Calculated properties

TiAlC2 (P-6m2)
functional: RPA@r2SCAN
E_f: -0.04 eV atom⁻¹

Ta₂Pd (#140)
functional: hybrid DFT (HSE06)
remark: doubtful: it includes the strain energy of another functional's geometry
energy difference ΔE with respect to the P4/nmm phase: 179.4 meV/atom

MnFe₂Si (#225), +3.6% shear deformation between [110] and [001]
functional: DFT (PBEsol)
remark: without LO-TO splitting
highest phonon wavenumber at q = 0 (without LO–TO splitting): 381 cm-1

tetragonal SiS2 (I-42d), -1.6% biaxial strain in the (001) plane
functional: DFT (r2SCAN)
cell volume per atom: 21.9 Å³/atom
measured: unstrained SiS2 (I-42d): volume 21.34 Å³/atom (diffraction)

Sc₃Bi₂ (#166)
functional: hybrid DFT (HSE06)
E_f: -0.55 eV atom⁻¹

ZnGaAlS₂O₂ (#5), -2% biaxial strain parallel to (001)
functional: DFT (r2SCAN)
computed smallest direct gap: 2.173 eV

Y₄Rh₄PbSi₃ (#107)
functional: r2SCAN+SOC
density of electronic states g(E) within roughly 0.4 eV on either side of the Fermi level: 0.652 states/eV per atom

HgGa4Sb4Te (R3m), -1% uniaxial strain along [11-20]
functional: DFT (PBEsol)
remark: without LO-TO splitting
highest phonon wavenumber at q = 0 (without LO–TO splitting): 217 cm-1

La₃In₂ (#71), -2.4% biaxial strain parallel to (010)
functional: hybrid DFT (HSE06)
computed E_gap: 0.00 eV

MoCo₃Si₄ (#146)
functional: GFN1-xTB (tight binding)
cell volume per atom: 13.0 Å³/atom

rock-salt InAs (Fm-3m), -1.5% uniaxial strain along [110]
functional: DFT (r2SCAN)
lowest optical phonon frequency at Γ (imaginary shown as negative): 110.7 cm-1

AgAlSe2 (P3m1), -1% biaxial strain in the (0001) plane
functional: DFT (LDA)
computed E_gap: 0.89 eV
measured: unstrained AgAlSe2 (chalcopyrite, I-42d): band gap 2.55 eV

V2In3 (C2/m)
functional: SevenNet-l3i5 (machine-learned potential)
remark: doubtful: it relaxed to a cell whose proportions differ from the given one's by over 8%
K_0: 78 GPa

CoNiZnGa (#119)
functional: DFT (PBEsol)
remark: without LO-TO splitting
highest phonon wavenumber at q = 0 (without LO–TO splitting): 250 cm-1

tetragonal KN₃
functional: SG4
low-frequency dielectric constant: 6.2
measured: static permittivity 6.9

Rh₃Pd₂PtO₆ (#12)
functional: optB88-vdW
remark: doubtful: it includes the strain energy of another functional's geometry
E_f: -0.78 eV atom⁻¹

Pd₃HfSe₅ (#146)
functional: DFT (PBEsol)
second-order elastic constant C33: 99.92 GPa
second-order elastic constant C44: 57.12 GPa
ν (Hill average): 0.341
longitudinal sound speed in the polycrystalline material: 4.090 km s⁻¹
speed of sound (shear waves, polycrystal): 2.009 km s⁻¹
Debye temperature Θ_D from the average sound velocity: 252.0 K

YSc₃In₂N₆ (#156)
functional: HSEsol
computed E_gap: 1.42 eV

CdZn₂SSe₂ (#8)
functional: r2SCAN+D3(BJ)-ATM
effective mass of electrons: 0.14 m_0

SrAg₂PbCl₆ (#148), under an applied pressure of 4.5 GPa
functional: DFT (r2SCAN)
low-frequency dielectric constant: 9.2

VRuIr₂O₈ (#71)
functional: DFT (r2SCAN)
remark: doubtful: the cells may be in different spin or electronic states, so their differences needn't come from the stated change
density of electronic states g(E) within roughly 0.4 eV on either side of the Fermi level: 0.426 states/eV per atom

InGaBP₃ (#156), uniaxially strained by -2% along [0001]
functional: r2SCAN+D3(BJ)
computed E_gap: 0.38 eV

LiMgH3 (R3c), +2.25% shear strain between [11-20] and [1-100]
functional: DFT (r2SCAN)
mean distance to the closest neighbouring atom: 1.914 Å
shortest Li–X distance (X in the first shell): 1.914 Å
maximum first-shell Li–neighbour separation r_max: 2.088 Å

PrAgGa₂Al (#119)
functional: DFT (PBEsol)
E_f: -0.47 eV atom⁻¹